Crystal & Space group & System & Functional & Volume [Å³ per atom] & measured \\
\hline
hafnium titanate & P-4m2 & at a pressure of 3 GPa & GGA-PBEsol & 10.1 & - \\
strontium copper cobalt nitride (Sr₄CuCoN₄) & C2/m & +0.5% (001) biaxial strain & RPBE & 19.3 & - \\
bismuth iron aluminum oxide (Bi₂FeAlO₆) & P4/mmm & at a pressure of 3 GPa & SevenNet-l3i5 (machine-learned potential) & 11.2 & - \\
indium gallium nitride (In₅GaN₆) & P3m1 & - & GFN1-xTB (tight binding) & 16.6 & - \\
Pb₂CuTeO₆ & I4/m & +2% (001) biaxial strain & r2SCAN+rVV10 & 12.9 & - \\
In2Ga2As3Sb & Pm & +2% biaxial strain in the (001) plane & GGA-PBEsol & 27.5 & - \\
platinum nickel germanide (PtNiGe₂) & Pmc2₁ & +3.6% (001) biaxial strain & GGA-PBE & 15.8 & - \\
LaNiGa2 & Cmmm & - & MACE-MPA-0 (machine-learned potential) & 20.1 & - \\
WMoCo₆ intermetallic & P-6m2 & at a pressure of 10 GPa & EAM (force field) & 11.6 & - \\
AgAsSe2 & R-3m & - & r2SCAN+rVV10 & 21.1 & volume = 22.54 Å³/atom (diffraction) \\
Zn₅SSe₃Te & Imm2 & +1.5% (001) biaxial strain & LDA & 22.8 & - \\
LaInGe & P-6m2 & - & PET-OMat-S (machine-learned potential) & 26.7 & - \\